We ran r²SCAN+U on F2 Mn5 O4 [C2] and found that its atomic volume is 12.9 Å³/atom.
We ran r²SCAN on GaAlTe5 [I-4] and found that its atomic volume is 33.0 Å³/atom.
When Nb1 Ti1 Zn1 [Cm] is calculated with r²SCAN, the atomic volume is 16.5 Å³/atom.
We ran r²SCAN+U on Ce1 Mn2 O6 [P-31m] and found that its atomic volume is 11.4 Å³/atom.
When Bi1 Br1 Pt1 [F-43m] is calculated with r²SCAN+rVV10, the atomic volume is 29.0 Å³/atom.
We ran r²SCAN on Ag2FeSnS4 [I-4] and found that its atomic volume is 22.9 Å³/atom. When Ag2FeSnS4 (I-42m) is measured, the volume is 22.57 Å³/atom (diffraction).
We ran r²SCAN on B1 C1 Li2 [P3m1] and found that its atomic volume is 10.0 Å³/atom.
We ran r²SCAN on Br1 K2 La1 S4 [I-42d] and found that its atomic volume is 30.0 Å³/atom.
We ran r²SCAN on La1 Mg4 Si4 Y1 [P4/mmm] (spin polarisation off) and found that its atomic volume is 20.9 Å³/atom.
We ran PBE+D3 on C3H4SeS [P-1] and found that its atomic volume is 13.5 Å³/atom.
When C2 W1 Zr1 [P63/mmc] is calculated with r²SCAN, the atomic volume is 11.4 Å³/atom.
When Fe2 O4 Sr1 [F-43m] is calculated with r²SCAN+U, the atomic volume is 20.9 Å³/atom. Measurements on Fe2 O4 Sr1 (P21/c) find a volume of 14.32 Å³/atom (diffraction).
We ran HSEsol on Br4 In4 Sn1 Te1 [Immm] and found that its atomic volume is 31.0 Å³/atom.
When Hf2 Re1 W3 [P63/mmc] is calculated with r²SCAN, the atomic volume is 17.9 Å³/atom.
When O4 Re1 Tl1 [I41/amd] is calculated with r²SCAN, the atomic volume is 20.9 Å³/atom. Experimentally, O4 Re1 Tl1 (P21/c) has a volume of 18.22 Å³/atom (diffraction).
We ran r²SCAN+rVV10 on Be1 Ge1 Li2 O4 [I-4] and found that its atomic volume is 9.2 Å³/atom.
When tetragonal Mn2FeGa [I-4m2] is calculated with r²SCAN, the atomic volume is 12.9 Å³/atom.
When Al1 O5 Sr1 Ta1 [C2/c] is calculated with r²SCAN, the atomic volume is 13.3 Å³/atom.
We ran r²SCAN on Br1 Eu4 H1 N2 [R-3m] and found that its atomic volume is 19.8 Å³/atom.
We ran PBE on Al1 Te2 Zr2 [I4/mmm] and found that its atomic volume is 24.0 Å³/atom.
When ScW3B4 [Pmm2] is calculated with r²SCAN, the atomic volume is 10.8 Å³/atom.
We ran PBE on KCu2TaSe4 [Ama2] and found that its atomic volume is 27.2 Å³/atom. In the lab, it shows a volume of 25.52 Å³/atom (diffraction).
When 2H delafossite YCuO2 is calculated with r²SCAN, the atomic volume is 15.3 Å³/atom.
When C2 Mn1 U1 [Pnma] is calculated with r²SCAN+rVV10, the atomic volume is 11.6 Å³/atom.
We ran PBE on Fe1 Mn4 P3 [P6322] (spin polarisation off) and found that its atomic volume is 10.8 Å³/atom.
We ran PBE on Mg3 Ni2 Sb1 [Fmm2] and found that its atomic volume is 17.5 Å³/atom.
When Ag3 Cr1 Zr2 [Cm] is calculated with PBE, the atomic volume is 19.2 Å³/atom.
We ran r²SCAN+U on Mo2 O5 [Fddd] and found that its atomic volume is 15.1 Å³/atom.
When LaSbSe [P4/nmm] is calculated with HSEsol, the atomic volume is 27.2 Å³/atom.
We ran r²SCAN on Th2ReOs3 [Cmcm] and found that its atomic volume is 19.2 Å³/atom.
When CsSrSb [P4/nmm] is calculated with PBE, the atomic volume is 49.0 Å³/atom.
When K2 O5 Ti2 [C2/m] is calculated with r²SCAN+U, the atomic volume is 15.6 Å³/atom.